formula	space group	method	volume [Å³/atom]	measured
LaIr4B4	P42/n	r²SCAN	13.1	volume 12.99 Å³/atom (diffraction)